First-principles data

## CdPSbSr2 [Cmc21]
HSE06 with spin-orbit coupling results
calculated band gap: 1.0 eV

## BaNbO6Ta [Pc]
r2SCANh results
calculated band gap: 4.1 eV

## AlLiO4Ti [P4122]
HSE06 results
calculated band gap: 4.7 eV

## chalcopyrite As2SnZn [I-42d]
HSE06 results
calculated band gap: 0.7 eV
experiment: band gap = 0.73 eV (chalcopyrite, at Γ)

## InNiPPt4 [P4/mmm]
r²SCAN results
calculated band gap: 0.0 eV

## Li2TiN2 [I-42d]
HSE06 results
calculated band gap: 3.8 eV

## CuP5Sn3Zn [C2]
HSE06 results
calculated band gap: 0.9 eV

## ordered HfSe0.4S2.6 [P21/m]
HSE06+D3 results
calculated band gap: 1.6 eV

## TlNdS2 [Fd-3m]
HSE06 results
remark: 4f levels left out
calculated band gap: 1.9 eV

## O3SnSr [Imma]
HSE06 results
calculated band gap: 3.5 eV
experiment: O3SnSr (Pnma): band gap = 3.9 eV (powder, 295 K, UV-Vis-NIR reflectance)

## Bi3O4Cl [P4/mmm]
HSE06 results
calculated band gap: 1.9 eV
experiment: Bi3O4Cl (C2/c): band gap = 3.16 eV (powder, optical absorption edge)

## BaTe3 [P-421m]
HSE06 results
calculated band gap: 1.5 eV

## Hf2N4Sn [Fd-3m]
HSE06 results
calculated band gap: 0.6 eV

## La2O6U [P-3m1]
HSE06 results
calculated band gap: 3.1 eV

## RuOsSi2 [P21]
HSE06 results
calculated band gap: 0.8 eV

## Au3Cs [P63/mmc]
PBEsol results
calculated band gap: 0.0 eV

## ordered GaSe0.75S0.25 [R3m]
r2SCAN+rVV10 results
calculated band gap: 1.4 eV

## O6PdSr2Ti [P-62c]
HSE06 results
calculated band gap: 3.4 eV

## AgI [Cmcm]
HSE06 results
calculated band gap: 2.0 eV
experiment: AgI (P63mc): band gap = 2.8 eV

## AcF6Li2Rb [P4/mmm]
HSE06 results
calculated band gap: 8.7 eV

## AlO4RbTi [P21]
GW (G0W0@r2SCAN) results
calculated band gap: 7.0 eV

## AgTe2Y [P3m1]
HSE06 results
calculated band gap: 1.7 eV

## MgNa2SnTe4 [Pc]
HSE06 results
calculated band gap: 1.5 eV

## Bi2Se3 [C2/m]
r2SCAN+rVV10 results
calculated band gap: 0.6 eV
experiment: Bi2Se3 (tetradymite, R-3m): band gap = 0.27 eV (298 K)